Simulation summary

Formula	Space group	Case	Theory	Remark	Result	lab value
tantalum tin telluride TaSn2Te6	P-3m1	-	PBE+D3(BJ)	-	formation energy -0.13 eV per atom	-
ZnO	P42/mnm	+1% biaxial strain in the (001) plane	PET-OMAD-S (machine-learned potential)	-	volume 12.5 Å³ per atom	unstrained ZnO (P63mc): volume = 11.90 Å³/atom (293 K, diffraction)
ordered W0.5Mo0.5S0.25Te1.75	Pm	-	rev-vdW-DF2	-	shortest distance from S to its first shell of neighbours 2.408 Å; longest distance from S to its first shell of neighbours 2.457 Å	-
titanium tin sulfide TiSnS4	Imma	-	GGA-PBE	-	longest distance from S to its first shell of neighbours 2.635 Å	-
ordered W0.5Mo0.5	Ama2	+1.2% uniaxial strain parallel to [010]	PET-OMat-S (machine-learned potential)	-	energy relative to the unstrained cell 1.769 meV/atom; uniaxial stress, positive in tension 2.922 GPa	-
K4Bi3 intermetallic	Cmcm	-	GGA-PBEsol	-	volume 41.8 Å³ per atom	-
ordered In0.75Ga0.25P	P-43m	-	GGA-PBE	-	shear modulus (Hill average) 34.89 GPa; Young's modulus (Hill average) 88.36 GPa; elastic constant C11 94.30 GPa; elastic constant C12 47.41 GPa; elastic constant C44 45.54 GPa	-
Ti2SiGe	C2/m	+2.4% biaxial strain in the (001) plane	r²SCAN	-	lowest optical phonon at the zone centre (negative if imaginary) 82.10 cm⁻¹	-
ScAlO3	-	sheet	HSE	-	calculated smallest direct gap 3.764 eV	-
zinc metasilicate	R32	-1% uniaxial strain parallel to [0001]	HSE06@PBE	-	calculated smallest direct gap 5.789 eV	-
ordered Sn0.2Ge0.8Se0.2Te0.8	Cm	-1% biaxial strain parallel to (010)	GGA-PBEsol	doubtful: the gap is so narrow that the bands may be inverted	mean electron effective mass 0.11 electron masses	-
ordered Mg0.5Cd0.5WO3	Pmn21	-3.6% biaxial strain parallel to (010)	PET-OMAD-S (machine-learned potential)	-	volume 10.5 Å³ per atom	-
calcium titanium oxide	Amm2	-	DFT-LDA	-	volume 11.2 Å³ per atom	CaTiO3 (Pnma): volume = 11.17 Å³/atom (298 K, diffraction)
Ruddlesden-Popper Sr2ZrO4	I4/mmm	-	rigid-ion Morse (force field)	-	volume 15.8 Å³ per atom	-
CoNi3GeSi3	Pm	-	WC	-	density of states within about 0.2 eV of the Fermi level 0.278 states/eV per atom	-
ordered BaZr0.5Ti0.5O3	P4/mmm	-1% biaxial strain parallel to (110)	r²SCAN	-	volume 13.6 Å³ per atom	-
TiIrO4	Cmmm	+5.4% shear strain between [010] and [100]	LAK	-	calculated band gap 0.00 eV	-
Sr2GeCrO6	P-3m1	-	GGA-PBEsol	-	volume 12.4 Å³ per atom	-
silicon carbide	P3m1	-	r²SCAN	-	mean electron effective mass 0.35 electron masses	SiC (phase not stated): electron mass = 0.6 m_e (mean value)
ordered Si0.5Ge0.5	P63/mmc	-	AM05	-	density of states within about 0.2 eV of the Fermi level 0.346 states/eV per atom; mean Fermi velocity 11.72 10⁵ m/s	-
bismuth telluride Bi2Te	P-3m1	in the Bi2Se lattice	r2SCAN+D3(BJ)-ATM+SOC	-	density of states within about 0.4 eV of the Fermi level 0.366 states/eV per atom	-
GeCSi2O8	C2	-	MS2	-	hole mass (harmonic mean over directions) 2.542 m_e	-
ordered Sn0.375Ge0.625	Pm	-	MS2	-	calculated band gap 0.00 eV	-
Pb2NCl	R-3m	-	PET-MAD-S 1.6 (machine-learned potential)	-	formation energy -0.22 eV per atom	-
lanthanum lutetium oxide La5LuO9	P3m1	-	r²SCAN	-	volume 15.9 Å³ per atom	-
lanthanum scandium niobium oxide LaScNb2O8	I-4	+3% axial strain along [001] at fixed cross-section	GGA-PBEsol	-	calculated band gap 3.47 eV	-
4H-zinc(II) selenide	-	+2.4% biaxial strain parallel to (0001)	GLLB-SC	-	calculated band gap 2.10 eV	unstrained ZnSe (F-43m): band gap = 2.8 eV (bulk)
AuP2SbSe6	C2	-	MACE-MPA-0+D3(BJ) (machine-learned potential)	-	formation energy -0.09 eV per atom	-
barium cadmium fluoride BaCdF4	R-3m	-	GGA-PBE	-	calculated band gap 3.94 eV	-
indium gallium aluminum nitride In2GaAl3N6	Cm	-	PBE0@PBE	-	calculated band gap 3.27 eV	-
potassium zirconium molybdenum oxide K2ZrMoO6	P4/mmm	under an applied pressure of 4 GPa	r²SCAN	-	density of states within about 0.2 eV of the Fermi level 0.106 states/eV per atom	-
In2Ga2N3Sb	Pm	-	PET-MAD-S 1.6 (machine-learned potential)	-	shear modulus (Hill average) 42.90 GPa; Young's modulus (Hill average) 111.9 GPa; Poisson's ratio (Hill average) 0.305; longitudinal speed of sound in a polycrystal 4.763 km/s; transverse speed of sound in a polycrystal 2.524 km/s; elastic Debye temperature 330.4 K	-